{"compound": "Ca3Mg6BiSb2As3", "space_group": "P31m, #157", "method": "HSE06 hybrid DFT", "remark": "doubtful", "effective mass of electrons [m₀]": 0.33}
{"compound": "PdCuSn4", "space_group": "P4/mmm, #123", "system": "-0.75% uniaxial strain along [001]", "method": "PET-OMat-S (machine-learned potential)", "total energy per atom referenced to zero strain [meV atom⁻¹]": 0.148, "stress along the uniaxial loading direction (positive for tension) [GPa]": -0.284}
{"compound": "orthorhombic-I ZrO2", "space_group": "Pbca", "system": "+1.6% biaxial strain in the (001) plane, other dimensions held", "method": "TPSS", "calculated smallest direct gap [eV]": 3.903, "expt.": "unstrained ZrO2 (monoclinic, P21/c): smallest direct gap = 5.3 eV (electron energy loss spectroscopy)"}
{"compound": "Rh2NiCu2Al5", "space_group": "Cm, #8", "method": "SevenNet-l3i5 (machine-learned potential)", "formation energy per atom [eV/atom]": -0.6}
{"compound": "Ge7Si", "space_group": "Cm", "method": "PET-OMAD-S (machine-learned potential)", "volume per atom [Å³ per atom]": 22}
{"compound": "Ta3NbFe4Co4Ga4", "space_group": "P-43m, #215", "system": "at 2 GPa", "method": "r2SCAN meta-GGA", "magnetic moment per atom [Bohr magnetons per atom]": 0.3}
{"compound": "Ga4B3N6P", "space_group": "R3m", "system": "on the lattice of Al4B3N6P", "method": "N12", "calculated bandgap [eV]": 1.1}
{"compound": "YCuF6", "space_group": "R-3m, #166", "method": "r2SCAN meta-GGA", "wavenumber of the lowest-lying optical phonon at the Brillouin zone centre (negative if imaginary) [1/cm]": -102.6}
{"compound": "Y4P3Bi", "space_group": "Pm-3m, #221", "system": "at 2 GPa", "method": "r2SCAN meta-GGA", "calculated bandgap [eV]": 0.0}
{"compound": "YNbSe4", "space_group": "I41/a", "system": "at 6 GPa", "method": "HSE12s", "calculated bandgap [eV]": 1.0}
{"compound": "GaAl5P4Sb2", "space_group": "Cm, #8", "system": "on the lattice of GaAl5P4As2", "method": "r2SCAN meta-GGA", "effective mass of electrons [m₀]": 0.34}
{"compound": "GeSi7", "space_group": "Cm", "system": "+1.6% biaxial strain in the (010) plane, other dimensions held", "method": "HSE06@PBE", "calculated smallest direct gap [eV]": 1.452}
{"compound": "Y3Sb2Te", "space_group": "P-3m1, #164", "method": "r2SCAN meta-GGA", "lattice parameter along the a axis [angstrom]": 4.386, "unit-cell edge length c [angstrom]": 10.73, "D_calc [g/cc]": 5.924, "mean NN distance [angstrom]": 3.070}
{"compound": "Nb6CoRh", "space_group": "P-4m2, #115", "method": "DFT (PBEsol)", "density of states within about 0.4 eV of the Fermi energy [states/eV per atom]": 0.983}
{"compound": "ScGe3S6H3", "space_group": "R3m, #160", "method": "WC", "remark": "doubtful", "harmonic average of the effective mass of holes over crystal directions [m₀]": 1.698}
{"compound": "GdTiO3", "space_group": "P63/mmc, #194", "method": "DFT (PBEsol)", "density of states within about 0.2 eV of the Fermi energy [states/eV per atom]": 0.747, "spin polarization near the Fermi level [%]": -60.36, "largest on-site spin moment [Bohr magnetons]": 6.714}